{"formula": "MnTaO₄", "sg": "P-1", "xc": "r2SCAN+U", "bulk modulus [GPa]": 177}
{"formula": "CeIrSiN", "sg": "P4/nmm", "xc": "r²SCAN", "bulk modulus [GPa]": 162}
{"formula": "Nb₅In₂", "sg": "C2/m", "xc": "r2SCAN+rVV10", "bulk modulus [GPa]": 156}
{"formula": "CuNb₄Te₂Se₆", "sg": "C2/m", "xc": "r2SCAN+D4", "bulk modulus [GPa]": 43}
{"formula": "Zr₃B₄", "sg": "Immm", "xc": "r²SCAN", "bulk modulus [GPa]": 197}
{"formula": "Sc₃ZrO", "sg": "Cm", "xc": "GGA-PBEsol", "bulk modulus [GPa]": 91}
{"formula": "Hg₂WO₄", "sg": "C2/c", "xc": "r²SCAN", "bulk modulus [GPa]": 65}
{"formula": "EuAg4Ga", "sg": "P-6m2", "xc": "r²SCAN", "bulk modulus [GPa]": 74}
{"formula": "Tl₂Cu₂ZrTe₄", "sg": "C2/m", "xc": "r2SCAN+rVV10", "bulk modulus [GPa]": 40}
{"formula": "Gd₃GaN", "sg": "Pm-3m", "xc": "r²SCAN", "bulk modulus [GPa]": 88}
{"formula": "La₂ZnSnO₆", "sg": "P2₁/c", "xc": "r²SCAN", "bulk modulus [GPa]": 155}
{"formula": "CrB-type ScSi", "sg": "Cmcm", "xc": "r2SCAN+rVV10", "bulk modulus [GPa]": 109}
{"formula": "ThB₂C", "sg": "R-3m", "xc": "r²SCAN", "bulk modulus [GPa]": 185}
{"formula": "BaAu₂P₄", "sg": "Fddd", "xc": "r²SCAN", "bulk modulus [GPa]": 46}
{"formula": "Y₁₂Al₃O₅", "sg": "Ia-3d", "xc": "r²SCAN", "bulk modulus [GPa]": 72}
{"formula": "Zn₂TiO₄", "sg": "P4₃22", "xc": "r2SCAN+rVV10", "bulk modulus [GPa]": 184, "lab value": "Zn2TiO4 (alloy, Fd-3m): bulk modulus 162 GPa (synchrotron XRD in a diamond-anvil cell)"}
{"formula": "Sr₅Sn₃", "sg": "I4/mcm", "xc": "GGA-PBEsol", "bulk modulus [GPa]": 28}
{"formula": "CoOs₇", "sg": "P-6m2", "xc": "r²SCAN", "bulk modulus [GPa]": 390}
{"formula": "Er₃NiCu₂Al₃", "sg": "P-62m", "xc": "r²SCAN", "bulk modulus [GPa]": 95}
{"formula": "PrRhSi₂", "sg": "Cmcm", "xc": "r²SCAN", "bulk modulus [GPa]": 125}
{"formula": "AgGa₁₅Se₄₀", "sg": "P1", "xc": "r2SCAN+rVV10", "bulk modulus [GPa]": 19}
{"formula": "NaYSe2", "sg": "Pmmn", "xc": "r²SCAN", "bulk modulus [GPa]": 42}
{"formula": "Zr4TlC3", "sg": "P63/mmc", "xc": "r²SCAN", "bulk modulus [GPa]": 159}
{"formula": "BaSrCaIn₆O₁₂", "sg": "P-6", "xc": "r²SCAN", "bulk modulus [GPa]": 147}